BeHg2Zn2S5 (C2221) by PET-OMAD-S (machine-learned potential) → lowest zone-centre optic mode frequency (negative when imaginary) 15.70 cm^-1
NiMoV₂ (#123) by PET-OMat-S (machine-learned potential) → lowest zone-centre optic mode frequency (negative when imaginary) 116.9 cm^-1
Y2SiGe (Amm2) by MACE-MPA-0 (machine-learned potential) → bulk elastic modulus 78 GPa
InTi₄N₂S (#187), (112̄0) in-plane biaxial strain of +2.4% by GGA-PBEsol → density of electronic states g(E) within roughly 0.2 eV on either side of the Fermi level 0.527 states/eV per atom, strain energy 15.52 meV per atom, average in-plane stress (tensile positive) 7.666 GPa
high-temperature hexagonal Al₂BaO₄, biaxially strained by +2.4% in the (0001) plane, cell otherwise fixed by HSE06 → computed smallest direct gap 5.523 eV, strain energy 10.19 meV per atom, average in-plane stress (tensile positive) 4.629 GPa; vs experimental value: Al2BaO4 (P63): optical gap 6.5 eV (roughly, at 10 K, by ultraviolet excitation spectroscopy, on a powder)
MnRhP (P-62m) by GGA-PBEsol → formation enthalpy -0.63 eV/atom
CsICl₆ (#148), biaxially strained by -4.5% in the (0001) plane, cell otherwise fixed by HSE06 → strong optical absorption onset E_onset at 10 μm⁻¹ 3.330 eV, R at 589 nm 14.58 %, real part of the complex refractive index at 589 nm 2.235, k (589 nm) 0.000, real part of the complex refractive index at 193 nm 0.597, k (193 nm) 1.813
Ni₇Co₂MoW₂ (#12) by MS-PBEl → density of electronic states g(E) within roughly 0.4 eV on either side of the Fermi level 0.961 states/eV per atom
Rb2SI4 (I4/mmm) by HSEsol → conduction-band effective mass 0.47 mₑ
NbMoS₄ (#51) by HSE06+D3(BJ) (remark: doubtful: it includes the strain energy of another functional's geometry) → energy difference ΔE with respect to the Pmmn ordered configuration 1.512 meV per atom
FeIn4 (Im-3m) by RPA@PBEsol (remark: doubtful: it includes the strain energy of another functional's geometry) → formation enthalpy 0.08 eV/atom
InAl5PAs5 (P3m1) by SevenNet-0 (machine-learned potential) → second-order elastic constant C44 26.98 GPa, ν_VRH 0.300, Vickers hardness HV from an empirical formula 4.622 GPa, polycrystalline longitudinal elastic wave velocity vl 5.320 km/s, vt (polycrystal) 2.845 km/s, Debye temperature from elastic wave velocities 328.1 K
HgPbTe₂ (#38) by rev-vdW-DF2 → formation enthalpy -0.10 eV/atom
ZnAl₅Rh₂Y₆Ge₄ (#38) by r²SCAN → average volume per atom 19.7 Å³ per atom
Tl₃Ti₂ (#43), under +1.2% shear between [001] and [010] by r²SCAN → density of electronic states g(E) within roughly 0.2 eV on either side of the Fermi level 0.647 states/eV per atom, strain energy 0.325 meV per atom, shear stress 0.406 GPa
Mo2AuSe4 (Fd-3m) by GGA-PBEsol (remark: not the ground state) → lowest zone-centre optic mode frequency (negative when imaginary) -139.9 cm^-1